1. Au3VSSe3 (R3m): optB88-vdW volume 26.7 Å³ per atom
2. orthorhombic Sc₂IrAgAl₄ (Amm2, no. 38), biaxial ε_∥ = -0.5%, (010) plane: MACE-MPA-0 (machine-learned potential) volume 17.5 Å³ per atom
3. monoclinic LaSc₃As₄Se₄ (Pm, no. 6), biaxial ε_∥ = +0.75%, (010) plane: r²SCAN volume 21.6 Å³ per atom
4. 2H-TaS₂, uniaxial strain ε = +1.2% along [11̄00]: optB88-vdW volume 19.7 Å³ per atom; vs experimental value: unstrained TaS2 (P63/mmc): volume = 19.18 Å³/atom (diffraction)
5. tetragonal ordered Hf₀.₅Zr₀.₅IrCoTl (P4̄m2, no. 115): r²SCAN volume 16.9 Å³ per atom
6. cubic perovskite SrNbO₃ (Pm3̄m, no. 221), biaxial ε_∥ = +0.8%, (111) plane: GGA-PBEsol volume 13.1 Å³ per atom; vs experimental value: unstrained SrNbO3 (Pnma): volume = 13.07 Å³/atom (diffraction)
7. LiNbS3 (Amm2): GGA-PBEsol volume 22.7 Å³ per atom
8. hexagonal W₄Ni₃ (P6/mmm, no. 191): MACE-MPA-0 (machine-learned potential) volume 13.5 Å³ per atom
9. tetragonal Rh₈Cu (I4/mmm, no. 139): GGA-PBEsol volume 13.4 Å³ per atom
10. orthorhombic Cd₄Hg₂SeSTe₄ (C222, no. 21): HSE volume 32.5 Å³ per atom
11. wolframite-type FeVO₄: SevenNet-l3i5 (machine-learned potential) volume 10.3 Å³ per atom; vs experimental value: FeVO4 (Cmcm): volume = 11.86 Å³/atom (diffraction)
12. Rh3Zn (Imm2): DFT-LDA volume 13.2 Å³ per atom
13. tetragonal PtZn₈ (I4/mmm, no. 139), biaxial ε_∥ = -1%, (001) plane: GGA-PBEsol volume 13.8 Å³ per atom
14. tetragonal Sc₄Au₃Cu (P4/mmm, no. 123): DFT-LDA volume 17.8 Å³ per atom
15. SrIn (R-3m), started as CuPt type: MS1 volume 36.9 Å³ per atom
16. trigonal Fe₃PtNi₂ (P3m1, no. 156): DFT-LDA volume 11.5 Å³ per atom
17. monoclinic IrCo₂PdGa₄ (C2/m, no. 12), R3̄m-ordered: SevenNet-0 (machine-learned potential) volume 13.5 Å³ per atom
18. tetragonal VBSbO (P4/nmm, no. 129): r²SCAN volume 16.2 Å³ per atom
19. tetragonal Gd₂CuO₄ (I4/mmm, no. 139), uniaxial strain ε = -0.8% along [100]: MACE-MPA-0 (machine-learned potential) volume 13.0 Å³ per atom; vs experimental value: unstrained Gd2CuO4 (I4/mmm): volume = 12.75 Å³/atom (diffraction)
20. Sr2LuRuO6 (P4/mmm): r²SCAN (remark: not the ground state) volume 13.8 Å³ per atom; vs experimental value: Sr2LuRuO6 (P21/c): volume = 13.36 Å³/atom (diffraction)
21. Zr4GeCdC2 (P-6m2): r²SCAN volume 17.5 Å³ per atom
22. SiSn (P-4m2): MS2 volume 26.7 Å³ per atom
23. Sc4P3S (Cmmm), +0.8% biaxial strain in the (100) plane: vdW-DF-C09 volume 18.2 Å³ per atom
24. wurtzite MgTe (P6₃mc, no. 186), uniaxial strain ε = -4.5% along [112̄0]: MS0 volume 33.4 Å³ per atom; vs experimental value: unstrained MgTe (P63mc): volume = 32.42 Å³/atom (diffraction)
25. cubic Kr (Im3̄m, no. 229): rVV10 volume 42.7 Å³ per atom
26. monoclinic C₈H₁₈N₂Te₄ (C2/m, no. 12): r2SCAN+D3(BJ) volume 13.8 Å³ per atom
27. tetragonal NbNi₂ (I4/mmm, no. 139): r²SCAN volume 13.0 Å³ per atom
28. orthorhombic Rb₂AgCl (Cmcm, no. 63): GAM volume 41.2 Å³ per atom
29. orthorhombic ordered Y₂Si₀.₅Ge₀.₅Te (Imma, no. 74), Imma atomic arrangement with 62% mixed pairs: r²SCAN volume 27.5 Å³ per atom
30. monoclinic C₂₀H₂₈Br₂O₄ (P2₁/c, no. 14): rVV10 volume 9.4 Å³ per atom; vs experimental value: volume = 9.72 Å³/atom (100 K, diffraction)
31. Pt2Ni3Si4 (P3m1): r2SCAN+rVV10 volume 13.8 Å³ per atom
32. monoclinic Ga₂Al₆N₄Sb₃As (Cm, no. 8): SevenNet-0 (machine-learned potential) (remark: doubtful: it relaxed to a cell whose proportions differ from the given one's by over 8%) volume 17.9 Å³ per atom